{"formula": "Cd3Zn5Se4Te4", "sg": "#8", "case": "indium substituting for cadmium (site 1 of 3), 1 in 9", "xc": "r²SCAN", "remark": "doubtful", "calculated widest gap near the Fermi level [eV]": 0.231}
{"formula": "V8Ru", "sg": "#139", "case": "(110) facet, 12.6 Å film", "xc": "MS-PBEl", "density of states within about 0.2 eV of the Fermi level [states/eV per atom]": 1.263}
{"formula": "Sc2Zr2BiAs", "sg": "I4mm", "case": "Sn substituting for Bi, 1 in 5", "xc": "PBEsol", "density of states within about 0.4 eV of the Fermi level [states/eV per atom]": 0.842}
{"formula": "Rh5In6", "sg": "#71", "xc": "PET-MAD-S 1.6 (machine-learned potential)", "formation energy [eV/atom]": -0.51}
{"formula": "HfPt2S3Se3", "sg": "#8", "case": "sheet, 2 layers", "xc": "r2SCAN+D3(BJ)", "remark": "doubtful", "ionization potential [eV]": 5.79}
{"formula": "Ni2Cu2Al3", "sg": "R3m", "case": "(11-20) surface, 6.7 Å film", "xc": "AM05", "work function [eV]": 4.06}
{"formula": "α-NiMoO4", "xc": "vdW-DF-cx", "largest spin moment on one atom [μB]": 1.511, "measured": "ordered moment 1.45 μB (for Ni, 1.5 K, neutron powder diffraction)"}
{"formula": "Ti2W", "sg": "I4/mmm", "case": "(110) surface, 11.3 Å film", "xc": "optB88-vdW", "density of states within about 0.2 eV of the Fermi level [states/eV per atom]": 1.700}
{"formula": "Rh2Cu2Zn3", "sg": "#166", "xc": "PBEsol", "formation energy [eV/atom]": -0.21}
{"formula": "SrTeF6", "sg": "C2/m", "case": "(100) surface, 13.4 Å film", "xc": "r²SCAN", "electron affinity [eV]": 2.30}
{"formula": "Au3Ag6In2", "sg": "C2/m", "case": "(001) surface, 10.1 Å film", "xc": "HSE12s", "work function [eV]": 4.13}
{"formula": "In5Ga2P3Sb4", "sg": "#8", "case": "silicon substituting for indium (site 3 of 5), 1 in 15", "xc": "LDA", "calculated gap between filled and empty levels [eV]": 0.000}